Band gap: theory against experiment

NaSnAs (P63mc): calculated: GW (G0W0@PBE) 0.57 eV; DFT-HSE06 0.65 eV; DFT-PBE 0.22 eV; G0W0 with spin-orbit coupling 0.94 eV; r²SCAN+D3(BJ) 0.47 eV; TASK 1.21 eV; GW (G0W0@r²SCAN) 1.00 eV; SCAN 0.51 eV | measured: 0.65 eV (powder, diffuse reflectance)
SbF3 (Ama2): calculated: DFT-HSE06 5.82 eV; r²SCAN-L 4.81 eV; LAK 5.12 eV; vdW-DF2 4.51 eV; DFT-r2SCAN 5.05 eV; r²SCAN+D3 5.07 eV; GW (G0W0@PBEsol) 6.84 eV; GW (G0W0@r²SCAN) 7.10 eV | measured: 4.3 eV (optical gap, UV-vis-NIR absorption edge)
Zr8Ni21 (P-1): calculated: DFT-r2SCAN 0.00 eV | measured: 0 eV (Ni21Zr8 type, a metal, no gap)
CuB2O4 (I-42d): calculated: DFT-PBEsol 0.67 eV; r²SCAN+D4 1.44 eV; r²SCAN+D3 1.44 eV; r²SCAN+rVV10 1.44 eV; PBE0 4.57 eV; DFT-HSE06 3.75 eV; DFT-r2SCAN 1.44 eV; DFT-PBE 0.79 eV | measured: 4.0 eV (optical gap, roughly, the edge of charge-transfer absorption, at an unstated temperature); 3.8 eV (optical gap, onset of charge-transfer absorption; weaker crystal-field absorption at 1.35-2.5 eV)
gamma-GaSe: calculated: GW (G0W0@r²SCAN) 2.21 eV; TPSSh 1.71 eV; GW (G0W0@PBEsol) 1.68 eV; PBEsol+D3 0.92 eV; DFT (LDA) 0.73 eV; DFT-r2SCAN 1.47 eV; DFT-PBEsol 0.67 eV; PBE0 2.52 eV | measured: 2.1 eV (Photoluminescence)
YCBr (C2/m): calculated: rev-vdW-DF2 0.00 eV; DFT-PBEsol 0.00 eV; DFT-r2SCAN 0.00 eV; DFT-PBE 0.00 eV; DFT (LDA) 0.00 eV; r²SCAN+D4 0.00 eV; DFT-HSE06 0.00 eV; r²SCAN+rVV10 0.00 eV | measured: 0 eV (a metal, no gap)
Y2NiMnO6 (P21/c): calculated: DFT-PBE 1.15 eV; DFT-r2SCAN 1.90 eV; DFT-HSE06 3.02 eV; r²SCAN+U+rVV10 2.11 eV; r²SCAN+U 2.10 eV | measured: 1.68 eV (optical gap, assuming direct allowed transitions, at an unstated temperature, from a Tauc plot of absorption, on a polycrystal with some impurity phases)
LuNi2B2C (I4/mmm): calculated: SCAN+rVV10 0.00 eV; MS2 0.00 eV; DFT (LDA) 0.00 eV; DFT-HSE06 0.00 eV; RPBE 0.00 eV; DFT-PBE 0.00 eV; DFT-r2SCAN 0.00 eV; DFT-PBEsol 0.00 eV | measured: 0 eV (a metal, no gap)
UNiGa (P-62m): calculated: DFT (LDA) 0.00 eV; GAM 0.00 eV; DFT-r2SCAN 0.00 eV; DFT-PBEsol 0.00 eV; PBEsol+SOC 0.00 eV | measured: 0 eV (a metal, no gap)
MnNb3S6 (P6322): calculated: DFT-PBE 0.00 eV; r²SCAN+rVV10 0.00 eV; DFT-HSE06 0.00 eV; DFT-r2SCAN 0.00 eV | measured: 0 eV (metallic, no gap)
SrAuSi3 (I4mm): calculated: DFT (LDA) 0.00 eV; HISS+SOC 0.00 eV; DFT-HSE06 0.00 eV; DFT-r2SCAN 0.00 eV; DFT-PBEsol 0.00 eV; PBE+D4 0.00 eV; SOGGA 0.00 eV; DFT-PBE 0.00 eV | measured: 0 eV (a metal, no gap)
marcasite-type RuP2: calculated: mBJ 0.66 eV; DFT-r2SCAN 0.62 eV; DFT-HSE06 1.06 eV; GW (G0W0@PBE) 0.90 eV; DFT (LDA) 0.46 eV; DFT-PBE 0.49 eV; PBE0 1.69 eV; GW (G0W0@PBEsol) 0.69 eV | measured: 0.8 eV (298 K, handbook value)
NiAs-type PdTe: calculated: rSCAN 0.00 eV; v2-sregTM 0.00 eV; DFT-PBE 0.00 eV; SCAN+rVV10 0.00 eV; DFT-HSE06 0.00 eV; DFT-r2SCAN 0.00 eV; sX-LDA 0.00 eV; TASK 0.00 eV | measured: 0 eV (a metal, no gap)
Cu(SCN)2 (P-1): calculated: rVV10+SOC 0.39 eV; r²SCAN+D4 0.00 eV; LDA+U 0.61 eV; DFT (LDA) 0.00 eV; PBEsol+DMFT 0.00 eV; GW (G0W0@r²SCAN) 2.07 eV; DFT-PBE 0.00 eV; DFT-HSE06 2.23 eV | measured: 1.3 eV (triclinic chain structure, powder, diffuse reflectance)
GGG (Gd3Ga5O12): calculated: DFT-PBEsol 3.25 eV; HISS, on the r²SCAN structure 6.18 eV; HSEsol 5.23 eV; DFT-HSE06 5.17 eV; DFT-PBE 3.13 eV; DFT (LDA) 3.42 eV; DFT-r2SCAN 4.05 eV; PBE0 5.89 eV | measured: 5.66 eV (single crystal, spectroscopic ellipsometry and transmittance); 5.7 eV (garnet, 298 K)
CeCoIn5 (P4/mmm): calculated: DFT-r2SCAN 0.00 eV; DFT-PBE 0.00 eV | measured: 0 eV (a metal, no gap)